Calculations on Zn2PBr (space group P2) with DFT-LDA (remark: doubtful: it includes the strain energy of another functional's geometry) yield a formation enthalpy of -0.43 eV/atom.
Calculations on GeSb2STe3 (space group R3m) with r2SCAN meta-GGA (remark: doubtful: it includes the strain energy of another functional's geometry) yield a formation enthalpy of -0.13 eV/atom.
Calculations on HfTiN (space group Cmmm) with SevenNet-0 (machine-learned potential) yield a formation enthalpy of -1.30 eV/atom.
With PBE+D3, we obtain for alpha-cristobalite-like carbon dioxide a formation enthalpy of -0.97 eV/atom.
Calculations on Li4ScNbN4 (space group P2/m) with PW91 (remark: doubtful: it includes the strain energy of another functional's geometry) yield a formation enthalpy of -1.03 eV/atom.
Calculations on SnSiGe2 (space group I212121) with PBE+D3 (remark: doubtful: it includes the strain energy of another functional's geometry) yield a formation enthalpy of 0.08 eV/atom.
Calculations on Mg2GeSiN4 (space group Pc) with DFT-LDA yield a formation enthalpy of -1.33 eV/atom.
Measurements on GeO2 (phase not stated) find a formation enthalpy of -580 kJ/mol (298 K). Calculations on GeO2 (germanium oxide) (space group P6_422) with r2SCAN meta-GGA yield a formation enthalpy of -1.68 eV/atom.
With DFT (PBEsol), we obtain for a two-dimensional crystal of AlGa7Te2Se2S4 (remark: doubtful: it includes the strain energy of another functional's geometry) a formation enthalpy of -0.53 eV/atom.
Calculations on Ru4GeSn3 (space group R3) with MACE-MPA-0 (machine-learned potential) yield a formation enthalpy of -0.13 eV/atom.
With DFT (PBEsol), we obtain for Cs2Al2As2O7 (space group Imm2) a formation enthalpy of -2.19 eV/atom.
With DFT (PBE), we obtain for Mo3Fe3Al2C2 (space group P-4m2) a formation enthalpy of -0.04 eV/atom.
Calculations on Co4AlFe3 (space group Im-3m) with DFT (PBE) yield a formation enthalpy of -0.19 eV/atom.
In the lab, BaSi (Cmcm) shows a formation enthalpy of -100 kJ/mol, or -0.519 eV per atom (give or take 0.03, by Knudsen effusion). Calculations on BaSi (barium monosilicide) (space group Cmcm) with DFT (PBEsol) yield a formation enthalpy of -0.50 eV/atom.
With DFT (PBEsol), we obtain for BeTiB (space group P-6m2) (remark: doubtful: it includes the strain energy of another functional's geometry) a formation enthalpy of -0.56 eV/atom.
Calculations on CuAlSnO4 (space group Imma) with r2SCAN+D3(BJ) yield a formation enthalpy of -1.84 eV/atom.
Calculations on NiAl2In (space group P2/m) with PET-OMat-S (machine-learned potential) yield a formation enthalpy of 0.00 eV/atom.
With PET-MAD-S 1.6+D3(BJ) (machine-learned potential), we obtain for LiAgBi2I8 (space group C2/m) a formation enthalpy of -0.86 eV/atom.
Calculations on a two-dimensional crystal of SnPtS2Se2 (space group Pm) (1L) with DFT-LDA (remark: doubtful: it includes the strain energy of another functional's geometry) yield a formation enthalpy of -0.39 eV/atom.
Calculations on CsKSnCl6 (space group F-43m) with DFT (PBEsol) yield a formation enthalpy of -1.55 eV/atom.
Measurements on ZrN (NaCl type, Fm-3m) find a formation enthalpy of -1.891 eV/atom (298 K). With DFT-LDA, we obtain for ZrN (space group P63/mmc) a formation enthalpy of -2.16 eV/atom.
With rVV10, we obtain for a two-dimensional crystal of vulcanite copper(II) telluride (space group Pmmn) (1L) a formation enthalpy of 0.08 eV/atom.
Calculations on Hf3NbN4 (space group C2/m) with DFT (PBEsol) yield a formation enthalpy of -1.81 eV/atom.
With r2SCAN meta-GGA, we obtain for Cd3Se2S (space group Cmc2_1) a formation enthalpy of -0.77 eV/atom.
With DFT (PBE), we obtain for Na3LiH4 (space group Pm-3m) a formation enthalpy of -0.21 eV/atom.
Calculations on CsRb3Au7Sn2 (space group R3m) with DFT (PBEsol) yield a formation enthalpy of -0.30 eV/atom.
Calculations on a two-dimensional crystal of Hf3SnS6Se2 with MACE-MPA-0 (machine-learned potential) yield a formation enthalpy of -1.21 eV/atom.
Calculations on Mg3ZnO4 (space group Cmmm) with WC yield a formation enthalpy of -2.55 eV/atom.
With DFT (PBEsol), we obtain for VHf2NbO8 (space group I-4) a formation enthalpy of -2.99 eV/atom.
With DFT-LDA, we obtain for CdHg7Zn2Te10 (space group P1) (remark: doubtful: it includes the strain energy of another functional's geometry) a formation enthalpy of -0.22 eV/atom.
Calculations on a two-dimensional crystal of Sn3SiS8 (space group C2/m) (1L) with PBE+D3(BJ) yield a formation enthalpy of -0.49 eV/atom.
Calculations on Sc2InN3 (space group P2_1/m) with r2SCAN+D3(BJ)-ATM (remark: doubtful: it includes the strain energy of another functional's geometry) yield a formation enthalpy of -1.47 eV/atom.